Calculated properties

Compound; Symmetry; System; Functional; Remark; Result; experimental value
hexagonal GdGaGe; P6̄m2, #187; -; MACE-MPA-0 (machine-learned potential); -; "elastic stiffness constant C44 65.19 GPa; polycrystalline Poisson's ratio ν (Hill average) 0.251; polycrystalline P-wave velocity 4.189 km s⁻¹; transverse acoustic velocity vT in polycrystalline form 2.417 km s⁻¹; Debye characteristic temperature from elastic data 288.6 K"; -
monoclinic MnZnPI; Cm, #8; (010) plane strained biaxially by +1.5%; GGA-PBE; -; "longest P bond length in the first coordination shell 2.422 Å; out-of-plane strain ε⊥ for the (010) orientation -0.873 %"; -
trigonal WVS₃Se; P3m1, #156; -; PBE+D3(BJ); -; "mass per unit volume 6.472 g cm⁻³; average nearest-neighbor distance 2.400 Å; a-axis length 3.185 Å; cell parameter along the c axis 11.97 Å; avg. NN distance at the W site (6 neighbors) 2.464 Å"; -
trigonal HfTiNbN₃; P3̄m1, #164; -; optB88-vdW; doubtful: it includes the strain energy of another functional's geometry; ΔEf -1.71 eV/atom; -
monoclinic GaAlNP; Cm, #8; (010) plane strained biaxially by -1%; GGA-PBEsol; -; average electron effective mass 0.15 m₀; -
tetragonal Nb₂S₅; I4/mmm, #139; -; LDA; -; "mass per unit volume 2.476 g cm⁻³; average nearest-neighbor distance 2.302 Å; a-axis length 6.393 Å; cell parameter along the c axis 11.36 Å; avg. NN distance at the S site (2 neighbors) 2.319 Å"; -
trigonal Hf₂TaS₅Se; P3m1, #156; uniaxially strained by +1% along [11̄00]; PBE+D3(BJ); -; theoretical band gap 0.00 eV; -
tetragonal ordered Hf₀.₅Zr₀.₅N; P4/mmm, #123; (001) plane strained biaxially by +1.6%; GGA-PBEsol; -; volume per atom 11.9 Å3/atom; -
Sr2YNbO6; P4/mmm; -; LDA; -; theoretical band gap 0.20 eV; Sr2YNbO6 (P21/c): band gap = 3.9 eV (powder, diffuse reflectance)
rhombohedral RuCo₃GeSi₃; R3, #146; (0001) plane strained biaxially by +0.75%; PET-OMat-S (machine-learned potential); -; "strain energy per atom 1.407 meV/atom; average in-plane stress (tensile positive) 2.498 GPa"; -
orthorhombic SrCaZrRuO₆; Pmmm, #47; -; SevenNet-0 (machine-learned potential); -; volume per atom 13.5 Å3/atom; -
VSbO5; Amm2; -; GW (G0W0 from PBE); -; theoretical band gap 1.58 eV; -